According to BEEF-vdW, K3B6O10Cl (#160) has an E_form of -2.38 eV/atom.

At the r2SCAN+rVV10 level, NaLuS2 (#166) shows a calculated band gap of 2.60 eV.

According to PBE+U, K2FeGe3Se8 (#4) has a cell length a of 7.577 Å, a unit cell dimension b of 12.999 Å, a lattice constant c of 17.921 Å and a β of 96.90 °.

At the HSE06+D3 level, mullite-type Bi2Ga4O9 shows an elastic stiffness constant C33 of 229 GPa, an elastic stiffness constant C44 of 71.4 GPa and an elastic stiffness constant C66 of 80.3 GPa.

According to PBE0, double perovskite Ba2ZnWO6 (remark: of the electrons alone, at long wavelengths) has a refractive index (RI) of 2.07 and a birefringence Δn of 0.000.

At the optB88-vdW level, CsCl-type LaAg shows an elastic stiffness constant C33 of 67.1 GPa, an elastic stiffness constant C44 of 22.5 GPa and an elastic stiffness constant C66 of 22.5 GPa. Measurements on LaAg (Pm-3m) find a C44 of 20.9 GPa (270 K, elastic constant measurement).

According to r2SCAN+D3, AlB2-type MnB2 (remark: in its own antiferromagnetic order) has a total magnetic moment per atom of 0.00 Bohr magnetons per atom. Measurements on MnB2 (P6/mmm) find a saturation moment per atom of 0.0833 μB (AlB2 type, bulk magnetic measurements).

At the DFT (r2SCAN) level, Ca3Cr2Si3O12 garnet shows a shear modulus (isotropic average) of 95.6 GPa, an aggregate Young's modulus of 240 GPa, a Poisson coefficient ν in the isotropic approximation of 0.253, an elastic stiffness constant C11 of 311 GPa, an elastic stiffness constant C12 of 87.0 GPa and an elastic stiffness constant C13 of 87.0 GPa. As measured, it has a shear modulus of 92 GPa (uvarovite, garnet, single crystal, 298 K), a C11 of 304 GPa (uvarovite, garnet, single crystal, 298 K) and a C12 of 91 GPa (uvarovite, garnet, single crystal, 298 K).